Calculated properties

CrPd8 intermetallic in I4/mmm, (100) surface, d_slab = 4.1 Å by HSE06 (remark: not the ground state; doubtful: it includes the strain energy of another functional's geometry) → surface energy σ 1.52 J/m²
gamma-CuI by r²SCAN+D4 → atomic volume 26.9 Å3/atom [observed: volume 29.08 Å³/atom (diffraction)]
YNbO4 (yttrium niobium oxide) in P2/c, (010) surface, d_slab = 16.2 Å by HSE06 → theoretical band-gap energy 4.61 eV [observed: bulk YNbO4 (C2/c): band gap 4.1 eV (powder, absorption edge and luminescence excitation)]
NiAg2Zn5 intermetallic in I4/mmm by HSE06 → theoretical band-gap energy 0.00 eV
AlB2-type MnB2, Zn_Mn, 1 of 8 replaced by MS1 (remark: doubtful: it includes the strain energy of another functional's geometry) → substitutional energy 2.85 eV
ScAg8Zn2 intermetallic, (110)-oriented film, about 8 Å thick, orientation given in the ordered crystal's axes, with gold in place of the outermost silver by r²SCAN → workfunction 4.51 eV
B11 TiAg in P4/nmm, Au substituting for Ti, 1 in 16 by PBEsol → substitutional energy 0.18 eV
rutile SnO2 (101) surface in P42/mnm, d_slab = 8.0 Å by r²SCAN+SOC → conduction band minimum below the vacuum level 6.13 eV [observed: SnO2 (P42/mnm): electron affinity 4.8 eV]
Cd2ZnSe3 (cadmium zinc selenide) in Cmc21 by HSE06 → theoretical direct band gap 1.733 eV [observed: Cd2ZnSe3 (alloy, P63mc): band gap 1.99 eV (295 K, photoluminescence)]
NbPd2 intermetallic in Immm, (010) surface, d_slab = 5.9 Å by TASK → workfunction 3.67 eV
ordered Sn0.25Ge0.75 (001) surface in Cmcm, 4.2 Å film with H-terminated surfaces by r²SCAN → theoretical direct band gap 2.245 eV
MnRh5In4 intermetallic in P4/mmm, (110) surface, d_slab = 8.9 Å by PBEsol → net magnetic moment μ 0.40 μ_B/atom
geikielite (MgTiO3) in R-3, Lu substituting for Mg, 1 in 8 by SCAN+rVV10 (remark: doubtful: it includes the strain energy of another functional's geometry) → substitutional energy -0.61 eV
alpha-cristobalite SiO2 by SCAN0 → theoretical largest energy gap near the Fermi level 8.439 eV, theoretical energy separation between the highest filled and lowest empty states 8.439 eV [observed: SiO2 (phase not stated): band gap 8.8 eV]
HfNb2P in Cmcm, (010) surface, 9.8 Å film by PBEsol → density of states N(E) averaged over approximately EF ± 0.2 eV 0.834 states/eV per atom
Ti6CO2 (001) surface in Pnnm, d_slab = 4.4 Å by r²SCAN → surface energy σ 2.05 J/m²